Calculations on Mg2ZnP2 [P3m1] (on the lattice of Mg2ZnAs2) with HISS+SOC yield a calculated band gap of 1.82 eV.
Calculations on BaSrHf3Se8 [Cm] with PBEsol (remark: doubtful) yield a mean electron mass of 0.51 electron masses.
Calculations on Pb3Sn3Se2Te4 [C2/m] (+3% biaxial strain in the (010) plane) with r2SCAN yield a lattice constant a of 20.20 Å, a lattice constant b of 4.404 Å, a lattice constant c of 9.280 Å, a density of 6.822 g/cm³, a mean distance to the nearest neighbour of 3.057 Å and a shortest distance from Se to its first shell of neighbours of 2.876 Å.
With HSE06, we obtain for orthorhombic CaCuZn [Imma] a calculated band gap of 0.00 eV.
With SOGGA, we obtain for cubic Ra₂LaAsO₆ [Fm3̄m] a volume of 15.0 Å³ per atom.
With TASK, we obtain for LiHfNO [Pmmn] a mean electron mass of 0.64 electron masses.
Calculations on cubic ordered RbTa₀.₇₅Nb₀.₂₅O₃ [Im3̄m] with SevenNet-0 (machine-learned potential) yield an energy of formation of -2.54 eV per atom.
With PBEsol, we obtain for tetragonal TiTaWAg [P4mm] an elastic constant C13 of 138.6 GPa, an elastic constant C33 of 206.4 GPa, an elastic constant C44 of 50.18 GPa, a Drude plasma energy (mean over directions) of 4.603 eV, a Drude plasma energy (in the basal plane) of 4.339 eV and a Drude plasma energy (along c) of 5.091 eV.
Calculations on Cd2HgZnSe4 [I-4] with HSE06 yield a volume of 27.6 Å³ per atom.
With CHGNet 0.3.0 (machine-learned potential), we obtain for hexagonal YPd₂In [P6₃/mmc] (pressurized to 9 GPa) (remark: without LO-TO splitting) a top optical phonon of 159 cm⁻¹.
With r2SCANh, we obtain for monoclinic ZrTi₂O₆ [Cm] a calculated band gap of 4.35 eV.
Calculations on cubic RbGaH₄ [F4̄3m] (at the lattice parameters of CsGaH₄) with HSE06 yield a calculated smallest direct gap of 6.006 eV.
Calculations on CaBiAlO4 [C2/m] with HSE06 yield a calculated band gap of 4.91 eV.
Calculations on rhombohedral CsIO₃ [R3m] with SevenNet-0+D3(BJ) (machine-learned potential) yield a volume of 20.6 Å³ per atom. Measurements on CsIO3 (R3m) find a volume of 20.37 Å³/atom (296 K, diffraction).
With PBEsol on HSE06 bands+SOC, we obtain for RbScTe2 [P-3m1] an electron mobility at 300 K (mean over directions) of 19.27 cm²/(V s), an electron mobility at 300 K (in the basal plane) of 25.09 cm²/(V s), an electron mobility at 300 K (along c) of 7.635 cm²/(V s), a hole mobility at 300 K (mean over directions) of 81.94 cm²/(V s), a hole mobility at 300 K (in the basal plane) of 114.2 cm²/(V s) and a hole mobility at 300 K (along c) of 17.34 cm²/(V s).
Calculations on tetragonal ordered CaS₀.₅Se₀.₅ [P4/mmm] (-0.75% (001) biaxial strain) with HSE06 yield a calculated band gap of 3.18 eV.
With HSE06, we obtain for orthorhombic ordered Mo₀.₅W₁.₅IrCu [C222] an energy of formation of 0.19 eV per atom.
With r2SCAN, we obtain for tetragonal Mn₂AuGe [P4/mmm] a density of states within about 0.2 eV of the Fermi level of 0.358 states/eV per atom, a mean Fermi velocity of 6.611 10⁵ m/s, a spin polarisation near the Fermi level of -17.02 % and a largest spin moment on one atom of 4.165 μB.
With PBEsol, we obtain for tetragonal ordered MgSi₀.₅Ge₀.₅P₂ [I4̄] (remark: doubtful) a static permittivity of 11.8.
With LDA, we obtain for monoclinic RbAgGaF₆ [C2] an energy of formation of -2.40 eV per atom.
Calculations on ZnAl2SnN4 [I-42m] with HSE06 (remark: without LO-TO splitting) yield a top optical phonon of 705 cm⁻¹.
Calculations on ZnCd2Se3 [Cc] with r2SCAN yield a volume of 26.6 Å³ per atom.
Calculations on cubic CsO₄Br [F4̄3m] (at the lattice parameters of CsO₄Cl) with RS-DDH yield a calculated band gap of 7.99 eV.
With PBEsol, we obtain for Zr2AlC [R-3m] (on the lattice of Zr2GaC) a resistivity at 300 K of 22.0 μΩ cm.